First-principles data

Within DFT-r2SCAN, Rh4LaAs3 (P4/mmm) is found to have a shear modulus of 33 GPa and a Young's modulus of 92 GPa.
Within r²SCAN+U+rVV10, Tl2CuCoCl6 (I4/m) is found to have a density of 5.36 g/cm³ and an energy above competing phases of 20 meV/atom.
Within r²SCAN+rVV10, AuLiK2O2 (P4/mmm) is found to have a density of 4.55 g/cm³ and a cohesive energy of 3.40 eV/atom.
Within DFT-r2SCAN, Eu(OH)Br2 (Pmmn) is found to have a volume of 21.8 Å³ per atom.
Within DFT-r2SCAN, tin (Pmma) (spin polarization neglected) is found to have a calculated band gap of 0.00 eV. Experimentally, Sn (α, Fd-3m) has a band gap of 0.0 eV (0 K).
Within DFT-r2SCAN, InGaSiS4 (I222) is found to have a volume of 25.8 Å³ per atom.
Within rev-vdW-DF2, Pb2TeBr2 (R-3m) is found to have a density of 6.63 g/cm³ and an energy above competing phases of 31 meV/atom.
NaCl-type silver iodide was studied in HSEsol, where its energy of formation equals -0.30 eV per atom. In experiments on AgI (phase not stated), the formation enthalpy is -62.3 kJ/mol (298 K).
Na2HfO6H6 (R-3) was studied in the RPA on parting layers (on PBEsol's orbitals, with r²SCAN+rVV10's spacing and relaxation), where its exfoliation energy by the RPA equals 19.6 meV/Å².
VCoO3F (Pc) was studied in r²SCAN+U, where its density equals 4.72 g/cm³ and its energy above competing phases equals 35 meV/atom.
Hg2PbCl6 (P-31m) was studied in r²SCAN+rVV10, where its shear modulus equals 7 GPa and its Young's modulus equals 19 GPa.
RbBiSe2 (R-3m) was studied in DFT-r2SCAN, where its energy of formation equals -0.91 eV per atom.
LiH2F3 (P3121) was studied in DFT-PBE, where its calculated least direct gap equals 7.47 eV.
ZnFeOCl3 (P-4m2) (transition: Néel) was studied in r²SCAN+U+rVV10 fit to orders, Monte Carlo, where its Néel temperature by the fit to orders equals 217 K.
ditantalum boride (I4/mcm) was studied in DFT-r2SCAN, where its shear modulus equals 193.4 GPa and its Young's modulus equals 465 GPa.
VAlNaO4 (Cmc2_1) was studied in r²SCAN+U, where its volume equals 9.4 Å³ per atom.
Within DFT-r2SCAN, TcTa2B2 (P4/mbm) is found to have a shear modulus of 208 GPa and a Young's modulus of 510 GPa.
Within DFT-HSE06, BiCa3S3Br3 (R-3m) is found to have a calculated band gap of 1.54 eV.
Within DFT-r2SCAN, Cr2TeS2 (P-1) (remark: the magnetic order is undecided) is found to have a largest atomic moment of 3.00 μB, a magnetisation of 0.69 T, a size of the spin polarisation at Fermi level of 68 % and a lead of parallel spins over the best other order of 0.0 meV per magnetic atom.
PbV2O6 (Pnma) was studied in DFT-HSE06, where its calculated least direct gap equals 3.46 eV. In experiments on PbV2O6 (Pnma), the band gap is 2.6 eV.
Within DFT-r2SCAN, Ra5Ag2O9 (I4/mmm) is found to have a share of O p in the states at the Fermi level of 75 %.
Within the free ion's multiplets, V2YbKO7 (C2) is found to have a free f ion's effective moment at 300 K of 4.5 μB.
VK4Br6 (Im-3m) was studied in r²SCAN+U, where its energy of formation equals -1.74 eV per atom.
Within r²SCAN+rVV10, RbReBr5 (C2/m) is found to have a density of 5.24 g/cm³, an energy above competing phases of 117 meV/atom, a cohesive energy of 3.13 eV/atom and a states at Fermi level of 0.32 per eV per atom.
spinel CdLu2Se4 (gap: HSE06, wavelength: 589, thickness: 500) was studied in an independent-particle absorption spectrum (r²SCAN+rVV10, shifted to HSE06's gap), where its calculated height of the onset of absorption above the band gap equals 0.15 eV, its spread of the onset of absorption between polarisations equals 0.00 eV, its absorption coefficient at 589 nm equals 1.21 per μm, its limiting solar efficiency of a film 500 nm thick equals 21.2 %, its refractive index at 589 nm equals 2.69 and its birefringence at 589 nm equals 0.000.
BeTa2O6 (P42/mnm) was studied in DFT-r2SCAN, where its volume equals 10.4 Å³ per atom.
Y3FeCd3Sb2 (P-62m) was studied in DFT-PBE, where its volume equals 24.1 Å³ per atom.
FeRb2O3 (C2/m) was studied in r²SCAN+U, where its largest atomic moment equals 3.01 μB, its magnetisation equals 0.00 T and its lead of parallel spins over the best other order equals -83 meV per magnetic atom.
Within DFT-r2SCAN, FeZn2HgS4 (P-4m2) is found to have a density of 5.10 g/cm³, an energy above competing phases of 46 meV/atom and a cohesive energy of 3.13 eV/atom.
BeBaSi2Te6 (P1) was studied in HSEsol, where its calculated least direct gap equals 2.04 eV and its density equals 5.23 g/cm³.
Within r²SCAN+rVV10, Tl2Cu2PdO4 (I4/mmm) is found to have a density of 7.71 g/cm³, an energy above competing phases of 150 meV/atom, a cohesive energy of 3.80 eV/atom and a states at Fermi level of 0.39 per eV per atom.
AuPt3Pu2 (R-3m) was studied in DFT-PBE, where its largest atomic moment equals 5.17 μB, its magnetisation equals 1.08 T, its size of the spin polarisation at Fermi level equals 93 % and its lead of parallel spins over the best other order equals 28 meV per magnetic atom.